With r2SCAN, we obtain for sodium vacancy hopping in rocksalt sodium bromide (-1 charge state) an Em (shortest jump, 4.21 Å) of 0.60 eV.
Calculations on a (100)-oriented surface of indium antimonide-I (terminated by half a plane of In over Sb, from the bulk band edges) with r2SCAN+rVV10 yield a valence band maximum below the vacuum level of 4.49 eV. Experimentally, InSb (F-43m) has an ionisation energy of 4.8 eV (sum of gap and electron affinity).
Calculations on the (100) surface of KTlO in C2/m (ending in K over Tl, from the bulk band edges) with r2SCAN yield an electron affinity (EA) of 2.10 eV.
Calculations on the boron–boron complex (B_Si–B_C) in 4H-silicon carbide in P6_3mc with HSE06 yield a total magnetic moment in charge state 0 of 0 μ_B, a total magnetic moment in charge state -1 of 1 μ_B and a total magnetic moment in charge state -2 of 0 μ_B.
With r2SCAN+rVV10, we obtain for Cu(OH)Cl in P2_1/c an atomic volume of 12.5 Å³ per atom. When it is measured, the volume is 12.85 Å³/atom (diffraction).
With r2SCAN, we obtain for a single As ↔ Ni site swap in CaNi2As2 in I4/mmm (charge: 0) a close anti-site pair energy of 2.25 eV.
With HSE06, we obtain for interstitial germanium (Ge_i) in cristobalite-like germanium diselenide in I-42d (remark: further charges may be stable) a (2+/0) charge transition level above the VBM of 1.30 eV, a (2+/0) charge transition level below the CBM of 1.16 eV, a (0/2-) charge transition level above the VBM of 1.94 eV and a (0/2-) charge transition level below the CBM of 0.52 eV.
Calculations on carbon substituting for phosphorus (C_P) in Cd2SnSiP4 in I-4 with r2SCAN with HSE06 band edges (remark: further charges may be stable) yield an unpaired electron count at charge 0 of 1 and an unpaired electron count at charge -1 of 0.00.
With r2SCAN, we obtain for a (100)-oriented surface of TbIrSi in Pnma (terminated by 2 Tb over Ir and, on the other side, terminated by Ir over Si) an average surface formation energy of 1.83 J/m² and an average isotropic surface stress (positive = tensile) of 2.3 N/m.
Calculations on the (001) surface of Sc3CoC4 in Immm (ending in Sc over 2 C) with r2SCAN yield a sphere-integrated magnetisation of the outermost cobalt atoms of 1.02 μ_B.
Calculations on the (110) surface of K2PdP2 in Cmcm (ending in K over P) with r2SCAN+rVV10 yield a theoretical E_gap at the surface of 0.91 eV.
Calculations on a (100)-oriented surface of alpha-ferric oxyhydroxide (terminated by O over H, from the bulk band edges) with HSE06 yield a valence band maximum below the vacuum level of 7.52 eV.
With r2SCAN, we obtain for a (101)-oriented surface of tetragonal calcium titanate perovskite (terminated by half a plane of CaO over O) a surface energy of 1.38 J/m².
With r2SCAN+U, we obtain for the (0001) surface of NiSnTeO6 in P-31c (ending in half a plane of Sn over 3 O) a surface energy of 1.60 J/m².
Calculations on a missing tellurium atom (V_Te) in Ba4Nb2TeO12 in R3m with r2SCAN with HSE06 band edges yield an unpaired electron count at charge -1 of 1, an unpaired electron count at charge -2 of 0.00, an unpaired electron count at charge -4 of 0.00 and an unpaired electron count at charge -6 of 0.00.
Calculations on a neutral missing lanthanum atom (V_La) in perovskite lanthanum lutetium oxide (under lanthanum-rich conditions) with r2SCAN yield a formation energy without structural relaxation of 15.28 eV.
Calculations on a (101)-oriented surface of Hf3TiSb2 in Immm (terminated by half a plane of Hf over Ti) with r2SCAN yield an electron work function of 3.36 eV.
With HSE06, we obtain for the titanium–calcium complex (Ti_Hf–Ca_Hf) in monoclinic hafnia in P2_1/c (remark: the host may rearrange around Ca_Hf–Ti_Hf(+1); the host may rearrange around Ca_Hf–Ti_Hf(0)) a (+/0) charge transition level above the VBM of 0.39 eV and a donor ionization energy (+/0) of 5.29 eV.
Calculations on yttrium substituting for barium (Y_Ba) in cotunnite-type barium fluoride (growth conditions most conducive to defect formation) with r2SCAN with HSE06 band edges yield a formation energy (EF = Eg/2) of -2.17 eV.
Calculations on a random alloy of Mo3Ge0.5Ga0.5 in Pm-3n with r2SCAN yield a formation energy from the elements of -0.18 eV per atom.
Calculations on Li2UCl6 in P-31c with r2SCAN+rVV10 yield a shortest Li–Cl distance of 2.58 Å and a shortest U–Cl distance of 2.63 Å.
With r2SCAN+rVV10 with HSE06 band edges, we obtain for La vacancy in LaAs2 in P21/c (in the growth that favours it most) (remark: further charges may be stable) a formation energy (EF = Eg/2) of 2.46 eV.
Calculations on BaMn4O8 in I4/m with r2SCAN+U yield a formation energy from the elements of -2.14 eV per atom.
Calculations on a random alloy of CuIn0.733Rh0.267O2 in R-3m with HSE06 yield a theoretical band gap including spin-orbit coupling of 2.07 eV, a theoretical minimum direct band gap over the sampled k-points of 2.82 eV and a theoretical band gap bowing parameter of 0.89 eV.